BeSiCSe, 2D sheet | PBE+D3(BJ) (remark: doubtful) | IP: 4.71 eV
tetragonal TaCaO3 (I4/mcm) | SevenNet-l3i5 (machine-learned potential) | cell volume per atom: 12.6 Å^3/atom
Sr2TiSnO6 (P4/mbm) | LDA (remark: doubtful: it includes the strain energy of another functional's geometry) | energy difference ΔE with respect to the I4/m ordered configuration: -2.093 meV atom⁻¹
trigonal SnGe6C (P3m1) | PBEsol | theoretical bandgap energy: 0.00 eV
orthorhombic SnSiO4 (Pmn2_1) | rigid-ion Morse (force field) | cell volume per atom: 10.1 Å^3/atom
tetragonal InNi6As (P4/mmm), (001) plane strained biaxially by -1.5%, remaining dimensions unchanged | PBE | elastic strain energy: 6.951 meV atom⁻¹ | mean in-plane normal stress in the tension-positive convention: -6.016 GPa
SnBiSbTe4 (I-4m2) | r2SCAN | cell volume per atom: 34.8 Å^3/atom
orthorhombic Al7Cu (Pmmm) | r2SCAN | DOS near EF (about ±0.2 eV): 0.369 states/eV per atom
CsCl-type SiRu (Pm-3m), biaxially strained by -0.8% in the (001) plane | PET-OMat-S (machine-learned potential) | lowest zone-center optical phonon frequency (negative if imaginary): 240.0 cm^-1
4H-elemental silver | EAM (force field) | cell volume per atom: 17.2 Å^3/atom; vs measured: volume = 18.04 Å³/atom (diffraction)
orthorhombic AlGaIn2Sb4 (Pmm2), ε_[010] = -1%, uniaxial | LDA | maximum distance from Sb to its first-shell neighbors: 2.776 Å | mean lateral strain ε_lat: 0.273 %
hexagonal Co4WNb (P-6m2), sheared by +2.4% between the [0001] and [1-100] axes | PBEsol | DOS near EF (about ±0.4 eV): 1.483 states/eV per atom | elastic strain energy: 2.048 meV atom⁻¹ | shear stress: 2.282 GPa
Sc3YIn2Ga3N9 (P31m), -3% uniaxial strain along [1-100] | PBEsol | elastic strain energy: 8.870 meV atom⁻¹ | uniaxial stress σ (positive in tension): -8.639 GPa
hexagonal Cu10HfSr (P6/mmm), biaxially strained by -1.5% in the (10-10) plane | LAK | mean in-plane normal stress in the tension-positive convention: -2.545 GPa
tetragonal Al2In (I4/mmm) | PET-OMAD-S (machine-learned potential) | elastic modulus C44: 6.84 GPa | ν_VRH: 0.410 | polycrystalline P-wave velocity: 3.846 km/s | vt (polycrystal): 1.501 km/s | Debye temperature from elastic constants: 188.7 K
CuAu3 (Pm-3m), on the lattice of LiAu3 | WC (remark: doubtful) | DOS near EF (about ±0.2 eV): 0.252 states/eV per atom | average Fermi velocity: 9.322 10⁵ m/s
Nb5VN3 (Cm), -0.75% biaxial strain in the (001) plane | PBE | theoretical bandgap energy: 0.00 eV
Cu2STe (Cm) | PBEsol | density: 5.920 g cm⁻³ | average nearest-neighbor distance: 2.278 Å | cell length a: 6.449 Å | lattice constant b: 3.802 Å | c: 6.874 Å | cell angle beta (conventional cell): 107.4 degrees
Zn2PCl (P3m1), +1.5% biaxial strain in the (0001) plane | PBEsol+D3(BJ) | elastic strain energy: 4.387 meV atom⁻¹ | mean in-plane normal stress in the tension-positive convention: 2.208 GPa
Ti4CN (I-4m2), +1% uniaxial strain along [100] | PBEsol | c: 8.789 Å | density: 4.704 g cm⁻³ | average nearest-neighbor distance: 2.056 Å | d_min(Ti–first shell): 2.044 Å | maximum distance from Ti to its first-shell neighbors: 2.108 Å | mean lateral strain ε_lat: -0.212 %
orthorhombic Ti3HfSi8 (C222) | TPSS | DOS near EF (about ±0.4 eV): 0.350 states/eV per atom
B2 MgLi (Pm-3m), at 1.5 gigapascals | PET-OMAD-S (machine-learned potential) (remark: without LO-TO splitting) | highest phonon wavenumber at q = 0 (without LO–TO splitting): 342 cm^-1
rhombohedral GaInS2 (R3m), biaxially strained by +2% in the (0001) plane | PBE+D3(BJ) | cell volume per atom: 24.3 Å^3/atom
GeSi5 (P3m1) | PBE | cell volume per atom: 21.0 Å^3/atom